Computed values

1. CaPbSn2Se6 [P4/mmm]: LAK near-Fermi-level density of states (DOS, window half-width ≈ 0.2 eV) 0.397 states/eV per atom
2. anatase-type ZrO2 [I41/amd]: rev-vdW-DF2 electron band mass 0.62 m_e
3. CaI2, sheet: r2SCAN+D3(BJ) average two-dimensional elastic modulus E_2D 19.67 N/m
4. CaCdZnSb2 [P3m1], +2% biaxial strain in the (0001) plane: SevenNet-0 (machine-learned potential) atomic volume 28.2 Å³/atom
5. Mn2IrCu [Pmmm], +1.2% uniaxial strain along [100]: PBE lattice parameter a 2.757 Å, b-axis lattice constant 3.643 Å, unit cell dimension c 5.258 Å, calculated density 11.50 g/cm3, mean nearest-neighbour (NN) spacing 2.603 Å, shortest Mn nearest-neighbour distance 2.580 Å
6. trigonal MoTa3Co8 [P3m1]: EAM (force field) polycrystalline shear modulus in the Voigt-Reuss-Hill approximation 62.77 GPa, Young's modulus (Voigt–Reuss–Hill average) 169.2 GPa, C11 283.3 GPa, C12 140.7 GPa, C13 133.2 GPa, C33 290.0 GPa
7. tetragonal LuPb2AsO6 [P4/mmm], under 20 GPa: PET-MAD-S 1.6 (machine-learned potential) atomic volume 11.9 Å³/atom
8. hexagonal MoReSe4 [P-6m2], under 1.5 GPa: rev-vdW-DF2 lattice parameter a 3.273 Å, unit cell dimension c 12.67 Å, calculated density 8.450 g/cm3, mean nearest-neighbour (NN) spacing 2.533 Å
9. Sb2Te3, two-dimensional (2D) nanosheet: PBE+D3(BJ) E_vac − E_VBM 4.90 eV
10. FeCoNi [I4mm], +2% biaxial strain in the (100) plane: PBEsol near-Fermi-level density of states (DOS, window half-width ≈ 0.2 eV) 1.111 states/eV per atom, mean Fermi speed 2.614 10⁵ m/s, spin polarization near E_F -68.43 %, maximum site-projected spin moment 2.611 Bohr magnetons
11. trigonal ordered AlSe0.25S0.75 [P3m1]: PBE+D3(BJ) formation enthalpy -0.85 eV atom⁻¹
12. tetragonal ordered Na0.8Li0.2F [I4/mmm]: r2SCAN atomic volume 11.4 Å³/atom
13. tetragonal Tl2SbBi [P4/mmm], uniaxially strained by -1% along [001]: PET-OMAD-S (machine-learned potential) atomic volume 29.0 Å³/atom
14. monoclinic ordered CdS0.5Se0.5 [C2/m], -0.75% (100) biaxial strain: PBE longest center-to-vertex distance in the Cd coordination polyhedron 3.005 Å
15. tetragonal Pb2SnTiO6 [P4mm]: r2SCAN+rVV10 calculated band gap 2.79 eV
16. defect chalcopyrite HgGa2S4, +1% (001) biaxial strain: PBEsol out-of-plane strain normal to (001) -1.143 %
17. orthorhombic ordered Hf0.5Zr0.5N [Pmmn], +1% (001) biaxial strain: SevenNet-0 (machine-learned potential) atomic volume 12.1 Å³/atom
18. Pb2SSe [P4/mmm]: PBEsol calculated density 8.053 g/cm3, mean nearest-neighbour (NN) spacing 3.003 Å, lattice parameter a 4.247 Å, unit cell dimension c 6.008 Å, mean Pb-site bond distance (CN = 6) 3.003 Å
19. rutile NiF2: PBEsol (remark: without LO-TO splitting) highest-frequency Γ mode without LO–TO splitting 490 cm-1
20. fcc Ni, +0.8% (111) biaxial strain: PBE atomic volume 11.0 Å³/atom [experimental value: unstrained Ni (Fm-3m): volume 10.94 Å³/atom (293 K, diffraction)]
21. trigonal IrCuAl3 [P3m1]: PET-OMat-S (machine-learned potential) formation enthalpy -0.59 eV atom⁻¹
22. rhombohedral MgTiO3 [R3m]: r2SCAN calculated band gap 2.85 eV [experimental value: MgTiO3 (R-3): band gap 3.7 eV (298 K)]
23. cubic HgInAl [F-43m]: SevenNet-0 (machine-learned potential) (remark: without LO-TO splitting) highest-frequency Γ mode without LO–TO splitting 115 cm-1
24. monoclinic Cd3Ga2SnO8 [Cm], +2.4% (001) biaxial strain: LDA (remark: doubtful) directionally averaged hole effective mass (harmonic mean) 1.330 m_e
25. rhombohedral Li2NbBiO6 [R3], uniaxially strained by -1.6% along [1-100]: PBEsol unit cell dimension c 14.32 Å, calculated density 5.825 g/cm3, mean nearest-neighbour (NN) spacing 2.007 Å, shortest Bi nearest-neighbour distance 2.065 Å, longest center-to-vertex distance in the Bi coordination polyhedron 2.208 Å, mean transverse normal strain 0.608 %
26. trigonal HgMnTe2 [P-3m1]: PBE magnetic moment 0.64 Bohr magnetons per atom
27. orthorhombic H2SeO4 [P212121], uniaxial ε_[010] = +1%, ε_⊥ = 0: r2SCAN+D3(BJ) calculated band gap 4.23 eV
28. hexagonal MnTe [P63/mmc]: PBEsol (remark: not the ground state) near-Fermi-level density of states (DOS, window half-width ≈ 0.2 eV) 0.974 states/eV per atom, spin polarization near E_F -33.29 %, maximum site-projected spin moment 3.519 Bohr magnetons [experimental value: ordered moment 4.62 μB (for Mn, at 2 K, by neutron diffraction, on a single crystal)]
29. SnZnSi2O6 [C2/c]: r2SCAN atomic volume 13.3 Å³/atom
30. monoclinic WSSe [Pm]: HSE06@PBE calculated minimum direct band gap 1.651 eV [experimental value: WSSe (alloy, P63/mmc): optical gap 1.77 eV (1 layer, micro-photoluminescence peak)]
31. rhombohedral HgZnSSe [R3m], +3% equibiaxial strain in (0001), other strain components zero: PBEsol elastic strain energy 15.42 meV per atom, mean biaxial stress (tension positive) 3.351 GPa
32. orthorhombic TaW2ReS8 [Pmm2]: rev-vdW-DF2 calculated band gap 0.00 eV